Simulation summary

TlCN (P4/nmm) was studied in HSE06, where its calculated band gap equals 2.45 eV.
Within r2SCAN, TmRu$_{3}$B$_{2}$ (P6/mmm) (remark: 4f levels left out) is found to have a calculated band gap of 0.00 eV.
CaBe(OH)$_{4}$ (I4$_{1}$/a) was studied in r2SCAN+rVV10, where its calculated band gap equals 5.90 eV.
Within PBE0, barium fluorosilicate (BaSiF$_{6}$) (Fm$\bar{3}$m) is found to have a calculated band gap of 9.82 eV.
Within HSE06, TeOF$_{2}$ (Pnma) is found to have a calculated band gap of 5.12 eV.
Within r2SCAN, BaCuSi2P3 (P21/m) is found to have a calculated band gap of 0.76 eV.
Within HSE06, rubidium orthovanadate (Rb$_{3}$VO$_{4}$) (P$\bar{4}$2$_{1}$c) is found to have a calculated band gap of 5.56 eV.
Within r2SCAN, Er$_{3}$Rh$_{5}$Zn$_{2}$ (R$\bar{3}$m) (remark: 4f levels left out) is found to have a calculated band gap of 0.00 eV.
Within r2SCAN, YFe$_{4}$Ni$_{8}$ (I4/mmm) is found to have a calculated band gap of 0.00 eV.
Within r2SCAN+D4, carbon disulfide (CS$_{2}$) (Cmce) is found to have a calculated band gap of 3.28 eV.
Within DD-r2SCANH with spin-orbit coupling, Rb$_{2}$Sr(SeO$_{4}$)$_{2}$ (R$\bar{3}$m) is found to have a calculated band gap of 8.49 eV.
Within r2SCAN+U, Ni2GaOF5 (Pca21) is found to have a calculated band gap of 4.05 eV.
ordered Ba$_{0.5}$Sr$_{0.5}$MoO$_{4}$ (C2/c) was studied in HSE06, where its calculated band gap equals 6.11 eV. As measured, Ba0.5Sr0.5MoO4 (alloy, I41/a) has a band gap of 4.71 eV (nanostructure, UV-visible absorption).
Sr$_{2}$BiScO$_{6}$ (P2$_{1}$/c) was studied in r2SCANh, where its calculated band gap equals 3.63 eV.
Cu$_{2}$SnBr$_{6}$ (C2/m) was studied in HSEsol, where its calculated band gap equals 1.68 eV.
Within HSE06, PtSbAs (P2$_{1}$3) is found to have a calculated band gap of 0.35 eV.
corundum-type vanadium(III) oxide (R$\bar{3}$c) was studied in HSE06, where its calculated band gap equals 1.67 eV. Experimentally, V2O3 (phase not stated) has a band gap of 0.66 eV (70 K).
ordered KBr$_{0.5}$Cl$_{0.5}$ (Fd$\bar{3}$m) was studied in HSEsol, where its calculated band gap equals 5.75 eV.
Within r2SCAN+U, KScV$_{3}$O$_{5}$ (P2/m) is found to have a calculated band gap of 1.22 eV.
Tl2AgCuTe2 (P4/nmm) was studied in HSE06, where its calculated band gap equals 0.63 eV.
Na$_{3}$CuFe$_{4}$O$_{8}$ (P1) was studied in r2SCAN, where its calculated band gap equals 1.30 eV.
Within HSE06, sodium fluoroborate (NaBF$_{4}$) (Pmn2$_{1}$) is found to have a calculated band gap of 10.38 eV.
Lu3SeSF5 (P63mc) was studied in r2SCAN+rVV10, where its calculated band gap equals 2.73 eV.
Zr3N2Se2Br2 (P-3m1) was studied in HSE06, where its calculated band gap equals 0.78 eV.
Within GW (G0W0 from r2SCAN), ordered Rb$_{0.5}$K$_{1.5}$S (P4mm) is found to have a calculated band gap of 4.12 eV.
Within HSE06, perovskite KNiF3 (Pm-3m) is found to have a calculated band gap of 6.21 eV. When KNiF3 (Pm-3m) is measured, the band gap is 6.2 eV (cubic perovskite, approximate value).
Within r2SCAN, ThSbTe (P4/nmm) is found to have a calculated band gap of 0.00 eV.
cesium cadmium bromide (CsCdBr$_{3}$) (Pm$\bar{3}$m) was studied in PBE, where its calculated band gap equals 0.69 eV. When CsCdBr3 (P63/mmc) is measured, the optical gap is 4.1 eV (experimental value quoted from earlier work).
Pb2FeVO6 (P4/mmm) was studied in r2SCAN+U, where its calculated band gap equals 0.00 eV.
Within DD-RSH-CAM with spin-orbit coupling, CsZnP (P6$_{3}$/mmc) is found to have a calculated band gap of 1.32 eV.
Li$_{2}$ZnSiS$_{4}$ (I$\bar{4}$) was studied in DD-RSH-CAM with spin-orbit coupling, where its calculated band gap equals 5.31 eV. When Li2ZnSiS4 (orthorhombic) is measured, the band gap is 3.9 eV.
Within HSE06, SrGe3Br6 (Cc) is found to have a calculated band gap of 0.37 eV.